Calculated properties

When AlMoN2 in No. 164 (same cell size and shape as CrMoN2) is calculated with GGA-PBEsol, the lowest optical phonon at the zone centre (negative if imaginary) is 247.1 cm⁻¹.
We ran GGA-PBEsol on Co2PdGe in No. 225 and found that its volume is 12.3 Å³/atom.
When Cs3CuO in P63/mmc (+1% uniaxial strain along [1-100], other dimensions held) is calculated with GGA-PBEsol, the energy relative to the unstrained cell is -0.019 meV/atom.
We ran DFT-LDA on Sr3Fe2O5Br2 in No. 139 and found that its density of states within about 0.4 eV of the Fermi level is 0.404 states/eV per atom, its spin polarisation near the Fermi level is -31.53 % and its largest spin moment on one atom is 2.857 μB. As measured, it has an ordered moment of 4.08 μB (for Fe, 4 K, neutron powder diffraction).
When Pt2Si in No. 139 ((001) plane strained biaxially by -1%) is calculated with PET-OMAD-S (machine-learned potential) (remark: without LO-TO splitting), the top optical phonon is 333 cm-1.
We ran GGA-PBEsol on cotunnite (PbCl2) in Pnma (+0.75% biaxial strain in the (010) plane) and found that its volume is 25.6 Å³/atom. In the lab, unstrained PbCl2 (Pnma) shows a volume of 25.91 Å³/atom (diffraction).
When a nanosheet of Sn2GeS6 is calculated with GGA-PBEsol, the computed band gap is 1.20 eV.
We ran GGA-PBE on KNaCo4Se4 in No. 12 ((001) plane strained biaxially by +0.75%) and found that its volume is 19.4 Å³/atom.
When CuAu-ordered AlGaN2 in No. 115 ((001) plane strained biaxially by -2%) is calculated with r2SCAN+D3(BJ), the lowest optical phonon at the zone centre (negative if imaginary) is 258.1 cm⁻¹.
When GaBN2 in No. 160 (under 10 GPa) is calculated with PET-OMat-S (machine-learned potential), the volume is 8.4 Å³/atom.
We ran DFT-LDA on TiN and found that its density of states within about 0.2 eV of the Fermi level is 0.397 states/eV per atom and its mean Fermi velocity is 7.445 10⁵ m/s.
We ran GGA-PBE on Pb3ZrTi2O9 in No. 99 (+3% [110] uniaxial strain, lateral dimensions fixed) and found that its computed smallest direct gap is 2.706 eV.
We ran GGA-PBEsol on SbSe2F in Amm2 and found that its energy of formation is -0.46 eV/atom.
We ran GGA-PBE on diamond-cubic Ge in Fd-3m and found that its volume is 23.9 Å³/atom. As measured, it has a volume of 22.63 Å³/atom (diffraction).
When Mg2AuCu3 in R-3m (+1.5% biaxial strain in the (0001) plane) is calculated with GGA-PBE, the computed band gap is 0.00 eV.
We ran GGA-PBE on InCu7O4 in C2/m (+0.75% biaxial strain in the (001) plane) and found that its volume is 14.9 Å³/atom.
We ran r2SCAN meta-GGA on awaruite (Ni3Fe) ((001) plane strained biaxially by -4.5%) and found that its net moment is 1.29 μB/atom. Experimentally, unstrained Fe0.25Ni0.75 (Pm-3m) has a saturation moment per atom of 1.22 μB (single crystal, 300 K, atomically ordered, volume magnetization).
We ran GGA-PBE on Pb2SnTiO6 in No. 99 and found that its static permittivity is 57.9. Experiment gives Pb2SnTiO6 (alloy, P4mm) a static permittivity of 941 (298 K, capacitance bridge).
When BaCaHf2O6 in Pm is calculated with GGA-PBEsol (remark: without LO-TO splitting), the top optical phonon is 807 cm-1.
When GeTiO4 in Cmmm (on the lattice of GeSiO4) is calculated with GGA-PBE, the static permittivity is 29.9.
When FePtNi6 in P4/mmm is calculated with GGA-PBE, the lattice constant a is 3.606 Å, the lattice constant c is 7.176 Å, the density is 10.73 g/cm³ and the mean distance to the nearest neighbour is 2.505 Å.
We ran GGA-PBE on NiCoSi4 in No. 123 and found that its energy of formation is -0.45 eV/atom.
We ran GGA-PBE on ErCoTl4 in No. 63 and found that its lattice constant a is 4.076 Å, its lattice constant b is 17.44 Å and its lattice constant c is 8.453 Å.
We ran GGA-PBE on L12-ordered NiPt3 (remark: not the ground state) and found that its density of states within about 0.2 eV of the Fermi level is 1.650 states/eV per atom, its spin polarisation near the Fermi level is -44.31 %, its shear modulus (Hill average) is 83.14 GPa, its Young's modulus (Hill average) is 222.9 GPa, its elastic constant C11 is 316.2 GPa and its elastic constant C12 is 191.4 GPa.
We ran GFN1-xTB (tight binding) on hexagonal close-packed Pt (remark: doubtful: it relaxed to a cell whose proportions differ from the given one's by over 8%) and found that its volume is 17.6 Å³/atom. When Pt (Fm-3m) is measured, the volume is 15.09 Å³/atom (diffraction).
When ScNbO4 in No. 115 (under 8 GPa) is calculated with rev-vdW-DF2, the hole mass (harmonic mean over directions) is 1.174 m_e.
When a nanosheet of Bi2S3 (biaxial in-plane strain ε = -1%) is calculated with HSE06 hybrid DFT, the computed smallest direct gap is 2.361 eV.
When a nanosheet of InCl3 is calculated with HSE06 hybrid DFT, the electron affinity is 3.64 eV.
We ran GGA-PBE on SiGe in No. 156 (under 1 GPa) and found that its hole mass (harmonic mean over directions) is 0.130 m_e.
We ran GGA-PBE on CsCu2Cl3 in No. 63 ((001) plane strained biaxially by +1.5%) and found that its mean electron mass is 0.42 m_e.
When Bh CoPt (under 4 GPa) is calculated with DFT-LDA, the density of states within about 0.2 eV of the Fermi level is 1.003 states/eV per atom, the mean Fermi velocity is 3.628 10⁵ m/s, the spin polarisation near the Fermi level is -62.48 % and the largest spin moment on one atom is 1.845 μB. Experiment gives CoPt (P4/mmm) at ambient pressure an ordered moment of 1.7 μB (powder, for Co, neutron diffraction).
We ran GGA-PBE on Fe2CoPdNi4 in No. 12 (+0.75% strain applied along the [010] axis) and found that its lattice constant a is 7.117 Å, its lattice constant b is 7.247 Å, its lattice constant c is 5.096 Å, its density is 9.020 g/cm³, its mean distance to the nearest neighbour is 2.539 Å and its shortest distance from Pd to its first shell of neighbours is 2.539 Å.